Calculated properties

Task: estimate the vdW-DF-C09 result for orthorhombic Ti2MoRuN2 in Imm2, no. 44.
Answer: D(E) averaged from about 0.4 eV below to about 0.4 eV above EF 0.617 states/eV per atom

Q: What does PET-OMAD-S (machine-learned potential) give for tetragonal ordered MgS0.5Se0.5 in I-42d, no. 122?
A: The formation energy is -1.31 eV atom⁻¹.

Task: estimate the r2SCAN meta-GGA result for Mg3HgSe4 in P-43m.
Answer: formation energy -1.16 eV atom⁻¹

Task: estimate the DFT (PBEsol) result for orthorhombic Ru3Ir in Pmm2, no. 25.
Answer: D(E) averaged from about 0.2 eV below to about 0.2 eV above EF 0.811 states/eV per atom, direction-averaged Drude plasma frequency 8.207 eV, ⟨ρλ⟩ (orientational average) 4.983 10⁻¹⁶ Ω m² and ΔE (vs. P63/mmc phase) 7.14 meV atom⁻¹

Task: estimate the TPSS result for TaW2Mo3 in P4/mmm.
Answer: formation energy -0.10 eV atom⁻¹

Task: estimate the r2SCAN meta-GGA result for cubic K2SrCdCl6 in Fm-3m, no. 225 (remark: without LO-TO splitting).
Answer: highest optical phonon frequency at Γ 297 cm^-1

Q: What does PET-MAD-S 1.6 (machine-learned potential) give for hexagonal Hf6SeS5 in P-62m, no. 189?
A: The polycrystalline transverse sound velocity is 3.152 km s⁻¹ and the Debye temperature ΘD from the average sound velocity is 401.9 K.

Q: What does r2SCAN meta-GGA give for orthorhombic Mn5As in Cmmm, no. 65 (lattice fixed to that of Co5As) (remark: doubtful)?
A: The lowest zone-center optical phonon frequency (negative if imaginary) is 145.7 cm^-1.

Task: estimate the DFT-LDA result for hexagonal Mg2TiZn6 in P6/mmm, no. 191.
Answer: D(E) averaged from about 0.2 eV below to about 0.2 eV above EF 0.496 states/eV per atom

Task: estimate the DFT (PBEsol) result for orthorhombic CuAlSTe in I212121, no. 24.
Answer: direction-averaged hole mass mh (harmonic mean) 0.321 mₑ, G_Hill 28.78 GPa, VRH Young's modulus 75.98 GPa, Hill-averaged Poisson ratio 0.320, polycrystalline longitudinal sound velocity 4.814 km s⁻¹ and polycrystalline transverse sound velocity 2.476 km s⁻¹

Q: What does DFT (PBEsol) give for monoclinic Zr2TiPdSi4 in Pm, no. 6?
A: The bulk elastic modulus is 149 GPa.

Task: estimate the DFT (PBEsol) result for orthorhombic Cd3SSe2 in Imm2, no. 44.
Answer: theoretical band gap 0.61 eV

Task: estimate the r2SCAN+rVV10 result for monoclinic W2SeSTe2 in Pm, no. 6.
Answer: theoretical band gap 0.58 eV

Task: estimate the r2SCAN meta-GGA result for hexagonal ZrTaAlC in P63mc, no. 186.
Answer: D(E) averaged from about 0.2 eV below to about 0.2 eV above EF 0.319 states/eV per atom

Task: estimate the HSE06 hybrid DFT result for rhombohedral In2Ga2As3Sb in R3m, no. 160.
Answer: formation energy -0.33 eV atom⁻¹

Q: What does PET-MAD-S 1.6 (machine-learned potential) give for Mg5SSeTe3 in R3m?
A: The G_Hill is 15.41 GPa, the VRH Young's modulus is 41.04 GPa, the stiffness matrix element C11 is 64.99 GPa, the stiffness matrix element C12 is 28.51 GPa, the stiffness matrix element C13 is 26.47 GPa and the stiffness matrix element C33 is 72.76 GPa.

Q: What does DFT (PBEsol) give for tetragonal FrCs2ScF6 in I4/m, no. 87?
A: The effective mass of electrons is 0.44 mₑ.

Q: What does DFT-LDA give for cubic TiNbAl2 in Fm-3m, no. 225?
A: The atomic volume is 15.7 A^3/atom.

Q: What does r2SCAN meta-GGA give for tetragonal AgCd2AlTe4 in I-42m, no. 121?
A: The direction-averaged hole mass mh (harmonic mean) is 0.328 mₑ.

Task: estimate the r2SCAN meta-GGA result for EuSc2O4I in P4/mmm (remark: without LO-TO splitting).
Answer: highest optical phonon frequency at Γ 560 cm^-1

In the lab, SiC (cubic, F-43m) at ambient pressure shows a smallest direct gap of 6.0 eV (300 K).
Task: estimate the HSE12s result for 4H-carborundum in P63mc, no. 186 (under 15 GPa pressure).
Answer: theoretical minimum direct energy gap 4.493 eV

As measured, ZrO2 (P21/c) has a volume of 11.73 Å³/atom (298 K, diffraction).
Q: What does DFT (PBEsol) give for baddeleyite (zirconium(IV) oxide)?
A: The atomic volume is 11.6 A^3/atom.

Task: estimate the HSE06 hybrid DFT result for trigonal RbAgPbF6 in P312, no. 149 (lattice fixed to that of CsAgPbF6).
Answer: theoretical band gap 3.48 eV

Q: What does HSE06 hybrid DFT give for monoclinic ordered Ge1.5Sn1.5C in Cm, no. 8?
A: The theoretical band gap is 0.00 eV.